First-principles data

Within HSE06, intermetallic Cs5CuBi2 (space group R-3m) is found to have a calculated smallest direct band-gap energy Eg,dir of 1.54 eV, a calculated Eg^SOC of 0.88 eV and a calculated smallest same-k valence-to-conduction gap with SOC of 1.17 eV.
Within HSE06, LiCO2Br (space group Pmmn) is found to have a calculated smallest direct band-gap energy Eg,dir of 5.64 eV and a calculated Eg^SOC of 5.57 eV.
Within HSE06, C13H9CoNO5 (space group Imma) is found to have a calculated smallest direct band-gap energy Eg,dir of 3.15 eV.
lanthanum cobalt protactinium oxide (LaCo2PaO6) (space group R-3) was studied in HSE06, where its calculated smallest direct band-gap energy Eg,dir equals 4.04 eV and its calculated Eg^SOC equals 3.96 eV.
SrLaVO4 (space group Cc) was studied in HSE06, where its calculated smallest direct band-gap energy Eg,dir equals 2.76 eV.
Within HSE06, C10H8AgN3O2 (space group P2/c) is found to have a calculated smallest direct band-gap energy Eg,dir of 2.34 eV and a calculated Eg^SOC of 2.16 eV.
Within HSE06, SnK2Sb2Se6 (space group P-3) is found to have a calculated smallest direct band-gap energy Eg,dir of 1.66 eV, a calculated Eg^SOC of 1.22 eV and a calculated smallest same-k valence-to-conduction gap with SOC of 1.64 eV.
Within HSE06, ordered RuSb1.5P0.5 (space group Pm) is found to have a calculated smallest direct band-gap energy Eg,dir of 0.91 eV, a calculated Eg^SOC of 0.35 eV and a calculated smallest same-k valence-to-conduction gap with SOC of 0.83 eV.
Within HSE06, Ag9Ge2O11N (space group P1) is found to have a calculated smallest direct band-gap energy Eg,dir of 1.35 eV and a calculated Eg^SOC of 1.25 eV.
Hf2ON2 (space group C2/c) was studied in HSE06, where its calculated smallest direct band-gap energy Eg,dir equals 3.52 eV, its calculated Eg^SOC equals 3.37 eV and its calculated smallest same-k valence-to-conduction gap with SOC equals 3.51 eV.
Within HSE06, La2P4O13 (space group C2/c) is found to have a calculated smallest direct band-gap energy Eg,dir of 7.24 eV and a calculated Eg^SOC of 7.20 eV.
Within HSE06, Ga3AsTe3 (space group Pmn21) is found to have a calculated smallest direct band-gap energy Eg,dir of 0.73 eV, a calculated Eg^SOC of 0.69 eV and a calculated smallest same-k valence-to-conduction gap with SOC of 0.69 eV.
FeCoLaCaO6 (space group Pc) was studied in HSE06, where its calculated smallest direct band-gap energy Eg,dir equals 1.82 eV.
Within HSE06, RbK2AlP2 (space group Ibam) is found to have a calculated smallest direct band-gap energy Eg,dir of 1.39 eV and a calculated Eg^SOC of 1.39 eV.
MgLa4Si3O13 (space group P63) was studied in r²SCAN, where its calculated smallest direct band-gap energy Eg,dir equals 5.24 eV.
ordered Hg0.75Cd0.25Se (space group Pmn21) was studied in HSE06, where its calculated smallest direct band-gap energy Eg,dir equals 0.29 eV, its calculated Eg^SOC equals 0.17 eV and its calculated smallest same-k valence-to-conduction gap with SOC equals 0.17 eV.
C10H6CuN4O4 (space group P21/c) was studied in r²SCAN+rVV10, where its calculated smallest direct band-gap energy Eg,dir equals 2.13 eV.
ordered LiTe0.5S1.5 (space group P21/c) was studied in HSE06, where its calculated smallest direct band-gap energy Eg,dir equals 1.84 eV, its calculated Eg^SOC equals 1.78 eV and its calculated smallest same-k valence-to-conduction gap with SOC equals 1.82 eV. Experimentally, LiTe0.5S1.5 (P21/c) has an optical gap of 1.95 eV (at an unstated temperature, from the optical absorption spectrum) and a band gap of 1.95 eV (powder, diffuse reflectance).
rubidium bismuth molybdenum oxide (RbBiMo2O8) (space group P21/c) was studied in HSE06, where its calculated smallest direct band-gap energy Eg,dir equals 4.06 eV, its calculated Eg^SOC equals 3.75 eV and its calculated smallest same-k valence-to-conduction gap with SOC equals 3.75 eV.
FeGeOTe (space group Pbcm) was studied in HSE06, where its calculated smallest direct band-gap energy Eg,dir equals 0.89 eV and its calculated Eg^SOC equals 0.82 eV.
NaH4F5 (space group I41/a) was studied in HSE06, where its calculated smallest direct band-gap energy Eg,dir equals 9.90 eV and its calculated Eg^SOC equals 9.90 eV.
Within r²SCAN, Yb2HfH8 (space group Imm2) is found to have a calculated smallest direct band-gap energy Eg,dir of 0.32 eV and a calculated Eg^SOC of 0.00 eV.
Within HSE06, C12H11CdN9O3 (space group C2) is found to have a calculated smallest direct band-gap energy Eg,dir of 3.92 eV and a calculated Eg^SOC of 3.86 eV.
whewellite (CaC2O4·H2O) was studied in HSE06, where its calculated smallest direct band-gap energy Eg,dir equals 5.32 eV and its calculated Eg^SOC equals 5.32 eV.
ErOCl (space group R-3m) was studied in r²SCAN+rVV10 (remark: 4f levels left out), where its calculated smallest direct band-gap energy Eg,dir equals 5.38 eV.
Within r²SCAN+rVV10, rubidium potassium indium iodide (RbK2In3I6) (space group C2/m) is found to have a calculated smallest direct band-gap energy Eg,dir of 2.72 eV and a calculated Eg^SOC of 2.63 eV.
Within HSE06, rubidium osmium niobium oxide (RbOsNbO6) (space group Cm) is found to have a calculated smallest direct band-gap energy Eg,dir of 1.40 eV.
Ba3TeO6 (space group R-3) was studied in HSE06, where its calculated smallest direct band-gap energy Eg,dir equals 4.41 eV, its calculated Eg^SOC equals 4.35 eV and its calculated smallest same-k valence-to-conduction gap with SOC equals 4.41 eV.
Within HSE06, lithium strontium tin selenide (Li2SrSnSe4) (space group I-42m) is found to have a calculated smallest direct band-gap energy Eg,dir of 2.61 eV, a calculated Eg^SOC of 2.60 eV and a calculated smallest same-k valence-to-conduction gap with SOC of 2.60 eV.
HgNa2GeO4 (space group Pmn21) was studied in HSE06, where its calculated smallest direct band-gap energy Eg,dir equals 2.97 eV, its calculated Eg^SOC equals 2.80 eV and its calculated smallest same-k valence-to-conduction gap with SOC equals 2.93 eV.
Tl3ThF7 (space group Cmcm) was studied in HSE06, where its calculated smallest direct band-gap energy Eg,dir equals 4.08 eV, its calculated Eg^SOC equals 3.90 eV and its calculated smallest same-k valence-to-conduction gap with SOC equals 3.90 eV.
barium cadmium neptunium oxide (Ba2CdNpO6) (space group P21/c) was studied in r²SCAN, where its calculated smallest direct band-gap energy Eg,dir equals 2.30 eV and its calculated Eg^SOC equals 1.93 eV.